First-principles data

Compound & Symmetry & Case & Theory & Remark & Result & experimental value \\
\hline
GaMnMg₂LaP₄ & Pnma & - & r2SCAN+rVV10 & - & largest site-resolved magnetic moment 3.97 Bohr magnetons; magnetization 0.00 T; energy of the lowest non-ferromagnetic order relative to the ferromagnetic state -36 meV per magnetic atom & - \\
TiCuS₂ & R3m & - & r2SCAN+rVV10 & - & ρ 4.51 g/cm³; E_compound − E_competing phases 74 meV per atom; cohesive energy per atom 4.93 eV/atom; N(E_F) 0.51 per eV per atom & - \\
Ta3N4 & Cmcm & - & r²SCAN & - & magnetic moment 0.0 Bohr magnetons per atom & - \\
FeBiO₄ & I4₁md & - & r²SCAN & - & magnetic moment 0.0 Bohr magnetons per atom & - \\
V₂NbO₇ & Pa3̄ & - & r²SCAN & the magnetic order is undecided & magnetic moment 0.1 Bohr magnetons per atom & - \\
VCoY₂N₄ & P2₁/c & no spin & r²SCAN & - & calculated minimum direct band gap 0.17 eV & - \\
Au₃Sc₂P₄ & Cm & - & r2SCAN+rVV10 & - & ρ 7.10 g/cm³; E_compound − E_competing phases 108 meV per atom; cohesive energy per atom 4.49 eV/atom; N(E_F) 0.13 per eV per atom & - \\
V₄N₃ & Pbam & - & r²SCAN & - & volume 9 Å3/atom & - \\
TiFe₂O₅ & C2/m & - & r2SCAN+U & - & E_form -2.2 eV/atom & TiFe2O5 (pseudobrookite, Cmcm): formation enthalpy = -1753.5 kJ/mol (298 K) \\
SmRu2Al2B & P4/mmm & temperature: melting, phases: both & ab initio molecular dynamics (r2SCAN, at a learned potential's melting point) & - & volume of the solid at the calculated melting point from ab initio molecular dynamics 16.91 Å3/atom & - \\
Sn₂Ge(100) surface & C2/m & - & r²SCAN & - & γ_surf 0.8 J m-2 & - \\
CoBiSrSbO₆ & R3 & - & r2SCAN+U & - & magnetic moment 0.0 Bohr magnetons per atom & - \\
MoSnHfTe₆ & P3 & - & r2SCAN+rVV10 & - & volume 31 Å3/atom & - \\
fluorite-type SrCl2 & Fm-3m & - & HSE06 & - & calculated minimum direct band gap 6.83 eV & band gap = 7.5 eV (Cl K and L2) \\
CoZrRuO6 & P312 & - & r2SCAN+U & - & volume 11 Å3/atom & - \\
ReCrF₇ & P2₁ & - & r2SCAN+U+rVV10 & the magnetic order is undecided & magnetic moment 0.3 Bohr magnetons per atom & - \\
WMn₃N₄ & P4̄3m & - & r²SCAN & - & net magnetization μ₀M with unconstrained spin directions 0.00 T; resultant moment per magnetic site with spin orientations relaxed 0.00 Bohr magnetons & - \\
Sn₂ZrSe₆ & P2₁/m & - & r2SCAN+rVV10 & - & magnetic moment 0.0 Bohr magnetons per atom & - \\
Au4S & Pm & - & r2SCAN+rVV10 & - & volume 20 Å3/atom & - \\
CoMnYSi₂ & P4/nmm & double counting: fixed, bands: pbesol, kelvin: 600 & PBEsol+DMFT at 600 K with a fixed double counting & - & magnetic-ion PDOS normalized to the total DOS at the poorer DMFT gap edge (0 when the gap is absent or determined by a wide band) 0.00 % & - \\
Co₂BaO₃ & Cmc2₁ & - & r2SCAN+U & - & E_form -1.8 eV/atom & - \\
AmPuTh₈La₅ & P3m1 & - & r2SCAN+rVV10 & - & volume 32 Å3/atom & - \\
Mn₃NbHfGe & P6₃mc & - & r²SCAN & - & volume 15 Å3/atom & - \\
Co₂MnO₆H & Pmn2₁ & - & r2SCAN+rVV10 & - & volume 8 Å3/atom & - \\
VBiO₄ & C2/c & - & r²SCAN & - & magnetic moment 0.0 Bohr magnetons per atom & - \\
CuNiSi₂ & Pmmm & - & r²SCAN & - & ρ 5.89 g/cm³; E_compound − E_competing phases 14 meV per atom; cohesive energy per atom 4.74 eV/atom; N(E_F) 0.20 per eV per atom & - \\
GeIr₂O₆ & P4₂22 & no spin & r²SCAN & - & E_form -1.0 eV/atom & - \\
WSn₂O₇ & Pmma & - & r2SCAN+rVV10 & - & magnetic moment 0.0 Bohr magnetons per atom & - \\
V2OS3 & P21/m & - & r²SCAN & the magnetic order is undecided & magnetic moment 0.3 Bohr magnetons per atom & - \\
CuAgCaCl₄ & P4/mmm & - & r²SCAN & - & calculated minimum direct band gap 0.35 eV & - \\
Zr₂K₂Rb₄Se₂BrClF₈ & P4mm & - & r²SCAN & - & bulk modulus K 23 GPa & - \\
Pt₃RuLa₄ & Pmm2 & - & r²SCAN & - & ρ 10.43 g/cm³; E_compound − E_competing phases 21 meV per atom; cohesive energy per atom 5.88 eV/atom; N(E_F) 0.55 per eV per atom & - \\